Simulation summary

compound; symmetry; case; observed; functional; remark; result
cubic SnZrNi2; Fm-3m; -; volume = 15.45 Å³/atom (diffraction); HSEsol; -; average volume per atom 14.9 Å^3/atom
alpha-Cd3P2; P42/nmc; -; Cd3P2 (Pn-3m): volume = 22.25 Å³/atom (diffraction); optB88-vdW; -; average volume per atom 24.3 Å^3/atom
VMoO5; P4/n; -; volume = 13.30 Å³/atom (diffraction); BLYP; -; average volume per atom 16.4 Å^3/atom
orthorhombic Mn2SiO4; Pnma; -; volume = 11.61 Å³/atom (diffraction); PBE0; -; average volume per atom 11.6 Å^3/atom
tetragonal Ti2Na2Sb2O; I4/mmm; -; -; HSE06, corrected for spin-orbit coupling; -; E_f -1.20 eV per atom
Li; Im-3m; -; C44 = 9.6 GPa (single crystal); PBEsol; -; "elastic tensor component C33 14.7 GPa; elastic tensor component C44 11.3 GPa; elastic tensor component C66 11.3 GPa"
stannite-type SnCoCu2S4; -; -; -; vdW-DF2; without LO-TO splitting; maximum zone-center phonon frequency (no LO-TO splitting) 280 cm⁻¹
LaCuOS; P4/nmm; on the r2SCAN structure; band gap = 3.1 eV; HISS; -; calculated smallest direct gap 3.39 eV